Simulation summary

DFT (PBE) run on cubic zinc sulphide, (110) facet, 3.8 Å film finished: ionization potential = 6.05 eV [experimental value: ionisation energy 7.5 eV ((110) face, photoemission)]
DFT (r2SCAN) run on ordered Ge0.5Si0.5O2 (P2/c), (001) facet, 4.7 Å film finished: electron affinity = 4.05 eV
DFT (PBEsol) run on Ag3Au2CuSn6 (R-3) finished: density of states within about 0.4 eV of the Fermi level = 0.360 states/eV per atom
DFT (PBE) run on ordered InP0.8As0.2 (Imm2), (100) facet, 4.2 Å film finished: ionization potential = 5.33 eV
PET-OMAD-S (machine-learned potential) run on WMoN2 (P3m1), Nb substituting for W (site 2 of 2), 1 in 8 finished: substitution energy = -1.62 eV
PET-OMAD-S (machine-learned potential) run on Ga4PAs2Sb (Cm), (010) facet, 8.2 Å film finished: surface energy = 0.62 J/m²
DFT (PBE) run on AlBAs2 (R3m), Ge on the B site, 1 in 7 finished: lattice constant a = 3.793 Å, lattice constant c = 18.76 Å, mean distance from the doped site to its 4 nearest neighbours = 2.572 Å, change in volume per atom = 4.174 %
TPSS run on MoW2N3 (P31c), Sn on the W site (site 1 of 2), 1 in 12 finished: density of states within about 0.4 eV of the Fermi level = 0.445 states/eV per atom